First-principles data

* GeSiO4 (I41md, No. 109): SevenNet-0 (machine-learned potential) energy of formation -2.12 eV/atom
* intermetallic Zr2PtCu (P4/mmm, No. 123): DFT (PBEsol) lattice constant a 3.311 Å, lattice constant c 6.379 Å, density 10.48 g/cm³, mean distance to the nearest neighbour 2.823 Å, shortest distance between two atoms 2.813 Å
* thortveitite-type Mg2As2O7, (110) surface plane, 5.2-Å-thick slab: PBE+D3(BJ) electron affinity 4.71 eV
* NiGaS2Br2 (Pmm2, No. 25), neutral vacancy on the S sublattice (VS) (site 2 of 2), periodic cell with 24 atoms: rVV10 density of states within about 0.4 eV of the Fermi level 0.371 states/eV per atom, spin polarisation near the Fermi level 36.13 %, net spin moment of the cell 2.244 μB, largest spin moment on one atom 0.467 μB
* Ba4Ti2PtO10 (Cmce): DFT (PBE) lattice constant a 5.824 Å, lattice constant b 13.47 Å, lattice constant c 13.28 Å; vs expt.: a = 5.77, b = 13.33, c = 13.09 Å (on the paper's own axes)
* Zr3HfSe8 (Pmm2), sheet, 1 layer: PBE+D3(BJ) electron affinity 5.00 eV
* LiScS2 (lithium scandium sulfide) (P-6m2, No. 187), (11-20) surface plane, 4.3-Å-thick slab: DFT (PBEsol) electron affinity 3.57 eV
* hexagonal Pd2Si: DFT (PBE) energy of formation -0.68 eV/atom; vs expt.: formation enthalpy -240.2 kJ/mol
* intermetallic NiMg (Pm-3m, No. 221): DFT (LDA) density of states within about 0.2 eV of the Fermi level 0.576 states/eV per atom, mean Fermi velocity 4.277 10⁵ m/s
* MnFeB2 (manganese iron boride), (100) thin film, around 7 Å in thickness, indices relative to the ordered structure's axes, outermost Fe exchanged for V: DFT (PBE) net moment 0.84 μB/atom
* BiSbTe3 (P21/m, No. 11), freestanding sheet, 1-layer slab: HSE06@PBE ionization energy 5.29 eV
* ScTaPd2Sn2 (R3m), (11-20) surface, 8.9 Å film: DFT (PBE) mean distance to the nearest neighbour 2.663 Å, distance between the film's outermost nuclei 7.221 Å, shortest distance between two atoms 2.569 Å
* LiGaS2 (lithium gallium sulfide) (Pna21, No. 33), (010) surface plane, 15.8-Å-thick slab: PET-OMAD-S (machine-learned potential) surface energy 0.50 J/m2
* InGa2AlSb4 (indium gallium aluminum antimonide) (Cm, No. 8): SevenNet-l3i5+D3(BJ) (machine-learned potential) shear modulus (Hill average) 15.86 GPa, Young's modulus (Hill average) 42.42 GPa, highest zone-centre vibration of the computed cell 290.3 cm⁻¹, energy of mixing from Ga3AlSb4 and In3AlSb4 in the Cm structure 3.075 meV/atom, Poisson's ratio (Hill average) 0.337, Vickers hardness (empirical estimate) 2.395 GPa
* NbS2 (niobium sulfide) (P63/mmc, No. 194), freestanding sheet, 2L: DFT (PBE) density of states within about 0.2 eV of the Fermi level 0.818 states/eV per atom
* rock-salt LaSb (Fm-3m), (110) surface, 4.6 Å film: DFT (r2SCAN) calculated band gap 1.05 eV; vs expt.: bulk LaSb (NaCl type, Fm-3m): band gap 0 eV (a metal, no gap)